DFT results

Formula; Space group; Case; Method; Remark; Result; measured
Mo2S3Se; P3m1; -; r2SCAN meta-GGA; -; mean electron effective mass 0.56 electron masses; -
Ni; -; -; GGA-PBEsol; -; net magnetic moment 0.7 μB per atom; saturation moment per atom 0.606 μB (at absolute zero)
SnAgMgLi; F-43m; -; GGA-PBEsol; -; "density 5.847 g/cm³; mean distance to the nearest neighbour 2.876 Å; lattice constant a 6.641 Å; mean distance from the Ag site to its 8 nearest neighbours 2.876 Å"; -
Ga4NiLu; Cmcm; -; GGA-PBE; -; largest spin moment on one atom 0.000 μB; -
rutile WO2; P42/mnm; -; GGA-PBE; -; "density 10.56 g/cm³; mean distance to the nearest neighbour 1.985 Å; lattice constant a 5.008 Å; lattice constant c 2.707 Å; mean distance from the W site to its 6 nearest neighbours 2.036 Å"; WO2 (δ, P21/c): density 10.82 g/cm³ (theoretical (X-ray) density)
AlGa2P2Sb; P3m1; -; RPBE; -; volume 24 Å³ per atom; -
TiN; -; under uniaxial strain of +1% in the [110] direction; GGA-PBE; -; calculated band gap 0.0 eV; unstrained TiN (rock-salt (B1), Fm-3m): band gap 0 eV (a metal, no gap)
cubic AgCs2SbCl6; -; -; GGA-PBE; -; hole mass (harmonic mean over directions) 0.433 m_e; -
GeBi2Te4; R-3m; under 4 GPa pressure; GFN1-xTB (tight binding); -; lowest optical phonon at the zone centre (negative if imaginary) -139.9 cm⁻¹; -
Hf2LaNaO6; P4/mmm; -; HSE06 hybrid DFT; -; calculated band gap 5.0 eV; -
InCuF2Cl2; P4mm; -; PBE+D3(BJ); -; "lattice constant a 3.626 Å; lattice constant c 7.711 Å; density 4.704 g/cm³; mean distance to the nearest neighbour 2.277 Å"; -
Ba2OBr2; Cmmm; -; r2SCAN meta-GGA; -; calculated band gap 3.3 eV; -
Ga3PO7; R3m; (0001) in-plane biaxial strain of +1%; GFN1-xTB (tight binding); -; volume 12 Å³ per atom; unstrained Ga3PO7 (R3m): volume 10.98 Å³/atom (293 K, diffraction)
cubic SrTiO3; Pm-3m; -1.2% uniaxial strain along [110]; GGA-PBEsol; -; volume 12 Å³ per atom; unstrained SrTiO3 (Pm-3m): volume 11.91 Å³/atom (diffraction)
MgAl2ZrO6; Pmma; Pmma order with 67% unlike pairs; GGA-PBE; doubtful: it includes the strain energy of another functional's geometry; formation energy -2.9 eV per atom; -
TiZr2HfN4; Pmm2; -; r2SCAN meta-GGA; -; volume 11 Å³ per atom; -
HgZnF3; R-3c; -; r2SCAN meta-GGA; doubtful: it includes the strain energy of another functional's geometry; formation energy -1.9 eV per atom; -
MoWSe2Te2; Imm2; under uniaxial strain of +1% in the [001] direction; PBE+D3(BJ); -; volume 22 Å³ per atom; -
La2GeBr2; -; 2D slab, under an in-plane biaxial strain of +0.8%; TPSS; -; "energy relative to the unstrained cell -0.808 meV/atom; mean in-plane stress, positive in tension 0.576 N/m"; -
Sr3Hf2SnO9; P4/mmm; +5.4% shear strain between [110] and [001]; r2SCAN meta-GGA; -; mean electron effective mass 0.43 electron masses; -
Mg3CdZn2O6; Cm; -1.2% biaxial strain in the (001) plane; PBEsol+D3; -; "energy relative to the unstrained cell 1.780 meV/atom; mean in-plane stress, positive in tension -1.923 GPa"; -
Mo2SeTe3; P-6m2; (0001) in-plane biaxial strain of -2%; rev-vdW-DF2; -; "lattice constant a 3.406 Å; lattice constant c 27.89 Å; density 7.747 g/cm³; mean distance to the nearest neighbour 2.660 Å; shortest distance from Mo to its first shell of neighbours 2.554 Å; longest distance from Mo to its first shell of neighbours 2.718 Å"; -
MoN; P63mc; -; revPBE; -; "density of states within about 0.2 eV of the Fermi level 0.720 states/eV per atom; mean Fermi velocity 3.699 10⁵ m/s"; -
Bi2SnTe4; -; 2D slab; GGA-PBE; -; calculated band gap 0.7 eV; -
SnZrBa2O6; P4/mmm; -; r2SCAN meta-GGA; -; calculated smallest direct gap 3.356 eV; BaZr0.5Sn0.5O3 (alloy, Pm-3m): band gap 4.2 eV (UV-vis diffuse reflectance at room temperature)
TiZrSi2; P21/m; (001)-plane biaxial strain: +1.6%, cell clamped out of plane; GGA-PBE; -; "density of states within about 0.2 eV of the Fermi level 0.313 states/eV per atom; energy relative to the unstrained cell 8.372 meV/atom; mean in-plane stress, positive in tension 5.097 GPa"; -
Hf3TeSSe4; Cm; -; vdW-DF-cx; doubtful: the gap is so narrow that the bands may be inverted; hole mass (harmonic mean over directions) 0.238 m_e; -
FePd; R-3m; -; SevenNet-l3i5 (machine-learned potential); not the ground state; formation energy 0.1 eV per atom; -
GaScGeSiO7; P1; (001) in-plane biaxial strain of -1%; r2SCAN+D3(BJ)-ATM; -; calculated band gap 4.7 eV; -
15R-ZnS; R3m; under uniaxial strain of +0.5% in the [1-100] direction; PBE+D3(BJ); -; volume 20 Å³ per atom; unstrained ZnS (15-layer polytype, R3m): volume 19.85 Å³/atom (diffraction)
Ni3Pt3Fe2; Cmmm; under uniaxial strain of -1.5% in the [010] direction; GGA-PBE; -; volume 13 Å³ per atom; -
Cu2Co8TaTi; R3m; ε = -3% along [0001], all other strain components zero; vdW-DF-C09; -; "density of states within about 0.4 eV of the Fermi level 1.253 states/eV per atom; spin polarisation near the Fermi level -43.17 %; largest spin moment on one atom 0.910 μB"; -